Calculations on MoYN3 (C2/c, No. 15) with DSH yield a strong optical absorption onset E_onset at 10 μm⁻¹ of 3.500 eV, a reflectance R at λ = 589 nm of 22.63 %, a n(589 nm) of 2.815, an extinction coefficient k at 589 nm of 0.000, a n(193 nm) of 2.296 and an extinction coefficient k at 193 nm of 1.614.
Calculations on Ag5NaAs2S8 (Pm, No. 6) with DFT (r2SCAN) yield a strong optical absorption onset E_onset at 10 μm⁻¹ of 2.132 eV, a reflectance R at λ = 589 nm of 25.39 %, a n(589 nm) of 2.960, a n(193 nm) of 2.126 and an extinction coefficient k at 193 nm of 1.075.
Calculations on Cd4S3Se (Cm) with DFT (r2SCAN) yield a strong optical absorption onset E_onset at 10 μm⁻¹ of 2.994 eV, a reflectance R at λ = 589 nm of 19.36 %, a n(589 nm) of 2.549, an extinction coefficient k at 589 nm of 0.224, a n(193 nm) of 2.119 and an extinction coefficient k at 193 nm of 1.774. Experiment gives CdSe0.25S0.75 (alloy, P63mc) a refractive index of 2.32 (film, transmission).
Calculations on NbTaBiAlO8 (P2, No. 3) with TASK yield a strong optical absorption onset E_onset at 10 μm⁻¹ of 3.928 eV, a reflectance R at λ = 589 nm of 15.00 %, a n(589 nm) of 2.264, an extinction coefficient k at 589 nm of 0.000, a n(193 nm) of 2.376 and an extinction coefficient k at 193 nm of 1.065.
Calculations on CsZnAgS2 (Cmme) with DFT (r2SCAN) yield a strong optical absorption onset E_onset at 10 μm⁻¹ of 3.491 eV, a reflectance R at λ = 589 nm of 16.63 %, a n(589 nm) of 2.377, an extinction coefficient k at 589 nm of 0.000, a n(193 nm) of 1.943 and an extinction coefficient k at 193 nm of 1.436.
With DFT (r2SCAN), we obtain for HfLi2Na2O4 (P-1, No. 2) a strong optical absorption onset E_onset at 10 μm⁻¹ of 4.778 eV, a reflectance R at λ = 589 nm of 8.114 %, a n(589 nm) of 1.797, an extinction coefficient k at 589 nm of 0.000, a n(193 nm) of 1.981 and an extinction coefficient k at 193 nm of 0.505.
With DFT (r2SCAN), we obtain for LiCu3ZrTe4 (P-43m) a strong optical absorption onset E_onset at 10 μm⁻¹ of 2.213 eV, a reflectance R at λ = 589 nm of 34.65 %, a n(589 nm) of 3.847, an extinction coefficient k at 589 nm of 0.230, a n(193 nm) of 2.118 and an extinction coefficient k at 193 nm of 1.564.
With HSEsol, we obtain for HgS (Pmn21) a strong optical absorption onset E_onset at 10 μm⁻¹ of 2.331 eV, a reflectance R at λ = 589 nm of 29.30 %, a n(589 nm) of 3.345, an extinction coefficient k at 589 nm of 0.217, a n(193 nm) of 1.735 and an extinction coefficient k at 193 nm of 1.618. Experiment gives HgS (red, hexagonal, P3121) a refractive index of 3.2 (at 589 nm, higher of two listed values).
Calculations on CdGeAsP (I2_12_12_1, No. 24) with hybrid DFT (HSE06) yield a strong optical absorption onset E_onset at 10 μm⁻¹ of 2.180 eV, a reflectance R at λ = 589 nm of 37.99 %, a n(589 nm) of 4.184, an extinction coefficient k at 589 nm of 0.341, a n(193 nm) of 1.705 and an extinction coefficient k at 193 nm of 2.558.
With hybrid DFT (HSE06), we obtain for SnGe6Si (I-4) a strong optical absorption onset E_onset at 10 μm⁻¹ of 1.911 eV, a reflectance R at λ = 589 nm of 43.62 %, a n(589 nm) of 4.698, an extinction coefficient k at 589 nm of 0.930, a n(193 nm) of 1.080 and an extinction coefficient k at 193 nm of 2.824.
Calculations on Zn3TeSe2 (I2_12_12_1, No. 24) with DFT (r2SCAN) yield a strong optical absorption onset E_onset at 10 μm⁻¹ of 2.772 eV, a reflectance R at λ = 589 nm of 30.52 %, a n(589 nm) of 3.461, an extinction coefficient k at 589 nm of 0.159, a n(193 nm) of 1.579 and an extinction coefficient k at 193 nm of 2.246.
With N12, we obtain for Li2GeS3 (Imm2, No. 44) a strong optical absorption onset E_onset at 10 μm⁻¹ of 3.595 eV, a reflectance R at λ = 589 nm of 17.59 %, a n(589 nm) of 2.441, an extinction coefficient k at 589 nm of 0.082, a n(193 nm) of 2.312 and an extinction coefficient k at 193 nm of 1.283.
With mTASK, we obtain for PbMgSnSe3 (C2) a strong optical absorption onset E_onset at 10 μm⁻¹ of 2.144 eV, a reflectance R at λ = 589 nm of 35.57 %, a n(589 nm) of 3.908, an extinction coefficient k at 589 nm of 0.417, a n(193 nm) of 1.251 and an extinction coefficient k at 193 nm of 1.581.
Calculations on HgAgCuSiSe2Te2 (Aem2, No. 39) with DFT (LDA) yield a strong optical absorption onset E_onset at 10 μm⁻¹ of 1.319 eV, a reflectance R at λ = 589 nm of 34.85 %, a n(589 nm) of 3.243, an extinction coefficient k at 589 nm of 1.381, a n(193 nm) of 1.652 and an extinction coefficient k at 193 nm of 2.108.
Calculations on Zn2Mg2CdO5 (C2, No. 5) with DFT (r2SCAN) yield a strong optical absorption onset E_onset at 10 μm⁻¹ of 3.257 eV, a reflectance R at λ = 589 nm of 12.58 %, a n(589 nm) of 2.069, an extinction coefficient k at 589 nm of 0.220, a n(193 nm) of 1.991 and an extinction coefficient k at 193 nm of 0.438.
With hybrid DFT (HSE06), we obtain for SnBa2SiS6 (C2, No. 5) a strong optical absorption onset E_onset at 10 μm⁻¹ of 4.059 eV, a reflectance R at λ = 589 nm of 14.88 %, a n(589 nm) of 2.256, an extinction coefficient k at 589 nm of 0.000, a n(193 nm) of 2.614 and an extinction coefficient k at 193 nm of 1.197.
With TASK, we obtain for a neutral O vacancy in CdO (Pm-3n) (24-atom cell) a strong optical absorption onset E_onset at 10 μm⁻¹ of 2.126 eV, a reflectance R at λ = 589 nm of 21.47 %, a n(589 nm) of 2.658, an extinction coefficient k at 589 nm of 0.397, a n(193 nm) of 1.440 and an extinction coefficient k at 193 nm of 0.377.
Calculations on Bi2La2O4I3Br (I4mm, No. 107) with evGW0@r²SCAN yield a strong optical absorption onset E_onset at 10 μm⁻¹ of 4.585 eV, a reflectance R at λ = 589 nm of 15.64 %, a n(589 nm) of 2.308, an extinction coefficient k at 589 nm of 0.000, a n(193 nm) of 2.950 and an extinction coefficient k at 193 nm of 1.494.
Calculations on W6Lu3LaO24 (P1, No. 1) with hybrid DFT (HSE06) yield a strong optical absorption onset E_onset at 10 μm⁻¹ of 5.455 eV, a reflectance R at λ = 589 nm of 12.34 %, a n(589 nm) of 2.083, an extinction coefficient k at 589 nm of 0.000, a n(193 nm) of 2.683 and an extinction coefficient k at 193 nm of 1.031.
Calculations on CuAgZnZrSe4 (C2) with DFT (r2SCAN) yield a strong optical absorption onset E_onset at 10 μm⁻¹ of 2.048 eV, a reflectance R at λ = 589 nm of 35.11 %, a n(589 nm) of 3.814, an extinction coefficient k at 589 nm of 0.581, a n(193 nm) of 1.858 and an extinction coefficient k at 193 nm of 1.404.
Calculations on Rh4P4Se3S (R3) with HSE03 yield a strong optical absorption onset E_onset at 10 μm⁻¹ of 2.243 eV, a reflectance R at λ = 589 nm of 46.00 %, a n(589 nm) of 5.210, an extinction coefficient k at 589 nm of 0.161, a n(193 nm) of 1.776 and an extinction coefficient k at 193 nm of 2.556.
Calculations on MgAlGaGeN4 (Ima2) with hybrid DFT (HSE06) yield a strong optical absorption onset E_onset at 10 μm⁻¹ of 4.727 eV, a reflectance R at λ = 589 nm of 14.54 %, a n(589 nm) of 2.232, an extinction coefficient k at 589 nm of 0.014, a n(193 nm) of 2.633 and an extinction coefficient k at 193 nm of 0.450.
Calculations on Ta2LuYO8 (I-4, No. 82) with DFT (r2SCAN) yield a strong optical absorption onset E_onset at 10 μm⁻¹ of 5.283 eV, a reflectance R at λ = 589 nm of 13.68 %, a n(589 nm) of 2.174, an extinction coefficient k at 589 nm of 0.000, a n(193 nm) of 2.411 and an extinction coefficient k at 193 nm of 0.873.
With M11, we obtain for Na15RbCs2As6 (P31m, No. 157) a strong optical absorption onset E_onset at 10 μm⁻¹ of 4.755 eV, a reflectance R at λ = 589 nm of 11.14 %, a n(589 nm) of 2.002, an extinction coefficient k at 589 nm of 0.000, a n(193 nm) of 2.642 and an extinction coefficient k at 193 nm of 1.238.
With hybrid DFT (HSE06), we obtain for Ba2MgH6 (P-3m1) a strong optical absorption onset E_onset at 10 μm⁻¹ of 4.641 eV, a reflectance R at λ = 589 nm of 12.53 %, a n(589 nm) of 2.096, an extinction coefficient k at 589 nm of 0.000, a n(193 nm) of 2.213 and an extinction coefficient k at 193 nm of 1.463.
Calculations on Ba4SiGe3N8 (P-4) with DFT-PBEsol yield a strong optical absorption onset E_onset at 10 μm⁻¹ of 3.244 eV, a reflectance R at λ = 589 nm of 22.01 %, a n(589 nm) of 2.767, an extinction coefficient k at 589 nm of 0.000, a n(193 nm) of 2.282 and an extinction coefficient k at 193 nm of 1.649.
Calculations on Sr2Ga2TaNbO10 (P-1) with DD-RSH-CAM yield a strong optical absorption onset E_onset at 10 μm⁻¹ of 6.801 eV, a reflectance R at λ = 589 nm of 9.194 %, a n(589 nm) of 1.870, an extinction coefficient k at 589 nm of 0.000, a n(193 nm) of 2.423 and an extinction coefficient k at 193 nm of 0.009.
Calculations on Zn4STeSe2 (Pm, No. 6) with hybrid DFT (HSE06) yield a strong optical absorption onset E_onset at 10 μm⁻¹ of 3.654 eV, a reflectance R at λ = 589 nm of 21.97 %, a n(589 nm) of 2.764, an extinction coefficient k at 589 nm of 0.015, a n(193 nm) of 3.139 and an extinction coefficient k at 193 nm of 2.510.
With hybrid DFT (HSE06), we obtain for WMo3Zr2O16 (P1, No. 1) a strong optical absorption onset E_onset at 10 μm⁻¹ of 4.771 eV, a reflectance R at λ = 589 nm of 14.42 %, a n(589 nm) of 2.224, an extinction coefficient k at 589 nm of 0.000, a n(193 nm) of 2.461 and an extinction coefficient k at 193 nm of 1.328.
With hybrid DFT (HSE06), we obtain for SrSe3 (P-42_1m, No. 113) a strong optical absorption onset E_onset at 10 μm⁻¹ of 2.901 eV, a reflectance R at λ = 589 nm of 25.55 %, a n(589 nm) of 3.044, an extinction coefficient k at 589 nm of 0.019, a n(193 nm) of 2.086 and an extinction coefficient k at 193 nm of 1.704.
Calculations on Os2RuP12 (P-1, No. 2) with hybrid DFT (HSE06) yield a strong optical absorption onset E_onset at 10 μm⁻¹ of 2.586 eV, a reflectance R at λ = 589 nm of 37.77 %, a n(589 nm) of 4.189, an extinction coefficient k at 589 nm of 0.013, a n(193 nm) of 2.613 and an extinction coefficient k at 193 nm of 3.067.
With hybrid DFT (HSE06), we obtain for Ga3InAl2PAs5 (R3, No. 146) a strong optical absorption onset E_onset at 10 μm⁻¹ of 2.869 eV, a reflectance R at λ = 589 nm of 28.84 %, a n(589 nm) of 3.319, an extinction coefficient k at 589 nm of 0.055, a n(193 nm) of 1.853 and an extinction coefficient k at 193 nm of 2.916.